First-principles data

* In2BN3 (No. 36): PET-OMat-S+D3(BJ) (machine-learned potential) bulk elastic modulus 180 GPa
* TiZrC2 (No. 123): PET-OMAD-S (machine-learned potential) bulk elastic modulus 223 GPa
* InN (F-43m): r²SCAN+D4 bulk elastic modulus 141 GPa; vs measured: InN (P63mc): bulk modulus = 125.5 GPa (powder, x-ray diffraction in a diamond-anvil cell)
* PtNi3Al4 (No. 146): MACE-MPA-0 (machine-learned potential) bulk elastic modulus 165 GPa
* In2Ga2SSe3 (No. 156): PBE+D3(BJ) bulk elastic modulus 29 GPa
* MgZn3O4 (No. 156): GGA-PBE bulk elastic modulus 125 GPa
* zinc-blende CuCl (No. 216): rSCAN bulk elastic modulus 58 GPa; vs measured: bulk modulus = 38.1 GPa (powder, high-pressure neutron diffraction)
* fcc Au: revPBE bulk elastic modulus 126 GPa; vs measured: bulk modulus = 173.2 GPa (298 K, isothermal)
* PtPb4C4Sn (No. 156): PET-OMat-S (machine-learned potential) bulk elastic modulus 79 GPa
* RuCoIrSi6 (No. 107): MACE-MPA-0 (machine-learned potential) bulk elastic modulus 171 GPa
* LiZnP (F-43m): GGA-PBE bulk elastic modulus 64 GPa
* rock-salt SnSe: DFT-LDA bulk elastic modulus 60 GPa; vs measured: SnSe (alpha-SnSe, GeS type, orthorhombic Pnma): bulk modulus = 31.1 GPa (synchrotron powder XRD in DAC)
* ScBN2 (No. 123): PET-OMAD-S (machine-learned potential) bulk elastic modulus 233 GPa
* Hf2ZrWN4 (No. 10): PET-OMat-S (machine-learned potential) bulk elastic modulus 278 GPa
* CdZn2Se3 (No. 156): GGA-PBEsol bulk elastic modulus 60 GPa
* BP (No. 194): r²SCAN+rVV10 bulk elastic modulus 73 GPa; vs measured: BP (F-43m): bulk modulus = 173 GPa
* In2GaSb2As (No. 44): r²SCAN bulk elastic modulus 51 GPa
* Zr3Hf2O10 (No. 12): MACE-MPA-0 (machine-learned potential) bulk elastic modulus 237 GPa
* ZrTiSiGe (No. 6): PET-MAD-S 1.6 (machine-learned potential) bulk elastic modulus 126 GPa
* TaNbWC3 (No. 156): PET-OMAD-S (machine-learned potential) bulk elastic modulus 311 GPa
* TaP (No. 109): r²SCAN bulk elastic modulus 212 GPa; vs measured: bulk modulus = 225 GPa (synchrotron XRD in a diamond anvil cell)
* CuAu-ordered GaInP2: GFN1-xTB (tight binding) bulk elastic modulus 72 GPa
* MgPd (No. 221), at the lattice parameters of MgAg: GGA-PBE bulk elastic modulus 47 GPa
* CuPt-ordered InGaAs2 (No. 160): MACE-MPA-0 (machine-learned potential) bulk elastic modulus 53 GPa
* SnGe (No. 166): MACE-MPA-0 (machine-learned potential) bulk elastic modulus 48 GPa
* In4P3Sb (Amm2): DFT-LDA bulk elastic modulus 63 GPa
* cubic perovskite SrZrO3: DFT-LDA bulk elastic modulus 176 GPa; vs measured: SrZrO3 (Pnma): bulk modulus = 157 GPa (powder, quoted from McKnight et al. and Knight and Bull)
* Sc2RuBiO6 (R3): MACE-MPA-0 (machine-learned potential) bulk elastic modulus 138 GPa
* CsCl-type ZrRu: GGA-PBE bulk elastic modulus 183 GPa
* In5AlN6 (No. 157): GFN1-xTB (tight binding) bulk elastic modulus 79 GPa
* rock-salt CeO: MACE-MPA-0 (machine-learned potential) bulk elastic modulus 183 GPa
* ZnGeN2 (No. 160): GGA-PBE bulk elastic modulus 145 GPa